Q: What does PBE give for Heusler Co2FeGe?
A: The Fermi velocity averaged over the Fermi surface is 2.881 10⁵ m/s and the largest on-site spin moment is 2.859 μB.

Task: estimate the PBE+rVV10L result for α-MnTe [P63/mmc] (-3% biaxial strain in the (0001) plane, other dimensions held).
Answer: Fermi velocity averaged over the Fermi surface 3.379 10⁵ m/s and largest on-site spin moment 3.799 μB
When unstrained MnTe (P63/mmc) is measured, the ordered moment is 4.35 μB (single crystal, for Mn, single-crystal neutron diffraction at 90 K).

Task: estimate the r2SCAN result for trigonal MoTiN2 [P-3m1] (on the lattice of ZrMoN2).
Answer: Fermi velocity averaged over the Fermi surface 3.205 10⁵ m/s

Task: estimate the PBEsol result for NiAg3 [P4/mmm] (-1.5% uniaxial strain along [110]).
Answer: Fermi velocity averaged over the Fermi surface 5.377 10⁵ m/s, elastic strain energy 0.730 meV/atom and uniaxial stress (+ tensile, − compressive) -1.040 GPa

Task: estimate the PBEsol result for orthorhombic NiPdCoFe [Pmmm] (+3% biaxial strain in the (100) plane, other dimensions held) (remark: doubtful).
Answer: Fermi velocity averaged over the Fermi surface 3.453 10⁵ m/s

Task: estimate the PBE result for hexagonal InS [P63/mmc] (remark: doubtful).
Answer: Fermi velocity averaged over the Fermi surface 6.925 10⁵ m/s

Q: What does PBEsol give for cubic HgTi3 [Pm-3m] (remark: doubtful)?
A: The Fermi velocity averaged over the Fermi surface is 2.387 10⁵ m/s.

Q: What does PBEsol give for TiPtZn2 [Fm-3m]?
A: The Fermi velocity averaged over the Fermi surface is 2.111 10⁵ m/s.

Task: estimate the PBE result for VN [P63/mmc] (at 9 GPa) (remark: doubtful).
Answer: Fermi velocity averaged over the Fermi surface 2.434 10⁵ m/s

Q: What does PBE give for orthorhombic AlInAsN [Pmm2] (+1.5% biaxial strain in the (001) plane)?
A: The Fermi velocity averaged over the Fermi surface is 7.298 10⁵ m/s, the elastic strain energy is 3.003 meV/atom and the mean in-plane stress (negative in compression) is 1.780 GPa.

Task: estimate the r2SCAN result for tetragonal CdPtSeTe [P4/mmm] (remark: doubtful).
Answer: Fermi velocity averaged over the Fermi surface 9.929 10⁵ m/s

Q: What does PBE give for rhombohedral Bi2NdLa [R-3m] (+3% biaxial strain in the (0001) plane, other dimensions held)?
A: The Fermi velocity averaged over the Fermi surface is 1.299 10⁵ m/s, the largest on-site spin moment is 3.093 μB, the elastic strain energy is -3.575 meV/atom and the mean in-plane stress (negative in compression) is 2.542 GPa.

Task: estimate the r2SCAN result for B2 IrAl [Pm-3m].
Answer: Fermi velocity averaged over the Fermi surface 5.043 10⁵ m/s and melting temperature 2618 K
Experiment gives IrAl (Pm-3m) a melting point of 2393 K (phase-diagram study by thermal analysis).

Q: What does optB88-vdW give for face-centered cubic Ag?
A: The Fermi velocity averaged over the Fermi surface is 14.07 10⁵ m/s, the G_Hill is 25.80 GPa, the E_Hill is 70.56 GPa, the elastic modulus C11 is 107.2 GPa, the elastic modulus C12 is 79.65 GPa and the elastic modulus C44 is 39.25 GPa.
Experimentally, it has a shear modulus of 30 GPa (fcc), a Young's modulus of 83 GPa (bulk reference value), a C11 of 124 GPa (single crystal, 300 K), a C12 of 93.7 GPa (single crystal, 300 K, adiabatic) and a C44 of 45.3 GPa (single crystal, 298 K).

Task: estimate the PBE result for cubic NbN.
Answer: Fermi velocity averaged over the Fermi surface 8.947 10⁵ m/s

Task: estimate the PBE result for CsCl-type AuLi [Pm-3m] (remark: doubtful).
Answer: Fermi velocity averaged over the Fermi surface 9.081 10⁵ m/s